First-principles data

PbMoO$_{4}$ (I4$_{1}$/amd, No. 141) by r²SCAN+rVV10 -> V/N 16.9 Å³/atom; vs experiment: PbMoO4 (I41/a): volume 14.90 Å³/atom (diffraction)
GeBi$_{2}$S$_{2}$Te$_{2}$ (Pmm2, No. 25), P = 1 GPa by optB88-vdW -> V/N 30.9 Å³/atom
MgIn2S4 (P63mc) by rev-vdW-DF2 -> V/N 23.8 Å³/atom; vs experiment: MgIn2S4 (Fd-3m): volume 21.80 Å³/atom (diffraction)
NbVN$_{2}$ (Imm2, No. 44) by r²SCAN -> V/N 9.8 Å³/atom
HfSi$_{5}$N$_{8}$ (I$\bar{4}$, No. 82) by LDA -> V/N 10.3 Å³/atom
Na$_{2}$MnTeO$_{6}$ (R3, No. 146), ferromagnetic (0001) sheets with alternating magnetization by PBEsol -> V/N 12.1 Å³/atom
ordered InAs$_{0.5}$Sb$_{0.5}$ (Pmn2$_{1}$, No. 31) by MACE-MPA-0 (machine-learned potential) -> V/N 32.8 Å³/atom
C$_{6}$H$_{11}$NO$_{2}$ (Pna2$_{1}$, No. 33) by rVV10 -> V/N 7.7 Å³/atom